Computed values

PBEsol run on NbVN2 (Pmm2), -1% [100] uniaxial strain finished: longest Nb bond length in the first coordination shell = 2.240 Å, average transverse strain = 0.217 %
vdW-DF-C09 run on SnSi4C5 (P3m1), +0.75% biaxial strain in the (0001) plane finished: me* = 0.33 m_e
MACE-MPA-0 (machine-learned potential) run on Ni2AuSn (F-43m) finished: volume per atom = 15.3 Å³ per atom
PBE+D3(BJ) run on Ga3AlP4 (Pmm2), -3% [001] uniaxial strain finished: volume per atom = 20.4 Å³ per atom
PBE+D3(BJ) run on NbS2 (P-3m1), +2% biaxial strain in the (0001) plane finished: a-axis lattice constant = 3.383 Å, unit-cell parameter c = 5.677 Å, volumetric mass density = 4.634 g/cm³, average nearest-neighbor distance = 2.478 Å, min. Nb–1NN distance = 2.478 Å, longest Nb bond length in the first coordination shell = 2.478 Å [measured: NbS2 (P-3m1): a = 3.42, c = 5.938 Å (film, 293 K, synchrotron powder XRD); unstrained NbS2 (phase not stated): density = 4.4 g/cm³]
HSE06@PBE run on WMoS4, atomically thin sheet, uniaxial ΔL/L0 = +1.5% along the in-plane direction orthogonal to a shortest lattice vector finished: calculated band-gap energy = 2.34 eV
WC run on Hg2SSe (P3m1) (remark: doubtful) finished: G_Hill = 11.14 GPa, polycrystalline Young's modulus (Hill) = 31.32 GPa, single-crystal elastic constant C11 = 69.98 GPa, single-crystal elastic constant C12 = 50.87 GPa, single-crystal elastic constant C13 = 42.97 GPa, single-crystal elastic constant C33 = 82.98 GPa
PBEsol run on NaLaTi2O6 (I-42m), -2.25% strain along [001], no Poisson relaxation finished: calculated band-gap energy = 2.09 eV
PBE run on Cd2AgSn2 (I4_1/amd) finished: volume per atom = 25.7 Å³ per atom
PBEsol run on alpha-LiAlO2 (R-3m), +0.5% [0001] uniaxial strain (remark: without LO-TO splitting) finished: maximum zone-center phonon frequency (no LO-TO splitting) = 714 cm⁻¹
GFN1-xTB (tight binding) run on WMoS3Se, atomically thin sheet, uniaxial ΔL/L0 = +1.6% along the in-plane direction orthogonal to a shortest lattice vector finished: mh* (harmonic average over directions) = 1.348 m_e, ΔE vs. the undeformed cell = 2.204 meV atom⁻¹, uniaxial stress (tension positive) = 1.418 N/m
optB86b-vdW run on B2 ScAl (Pm-3m) finished: volume per atom = 19.0 Å³ per atom
PBEsol run on Cs4TiSe4 (P-43m) (remark: without LO-TO splitting) finished: maximum zone-center phonon frequency (no LO-TO splitting) = 328 cm⁻¹
PBEsol run on Ti2Nb3CN4 (Immm), +2.4% biaxial strain parallel to (010), zero out-of-plane strain finished: average nearest-neighbor distance = 2.163 Å, min. N–1NN distance = 2.163 Å, longest N bond length in the first coordination shell = 2.247 Å
revPBE run on B1 TiC finished: density of states within about 0.2 eV of the Fermi energy = 0.150 states/eV per atom, avg. Fermi velocity vF = 5.718 10⁵ m/s, G_Hill = 176.5 GPa, polycrystalline Young's modulus (Hill) = 425.6 GPa, single-crystal elastic constant C11 = 489.9 GPa, single-crystal elastic constant C12 = 116.4 GPa [measured: shear modulus = 193.1 GPa, Young's modulus = 460 GPa (cubic, ceramic, approximate), C11 = 524.5 GPa (single crystal, 298 K), C12 = 113 GPa (cubic, single crystal, 298 K)]
r2SCAN+rVV10 run on Ni2P2S3Se3 (R3) finished: volume per atom = 19.9 Å³ per atom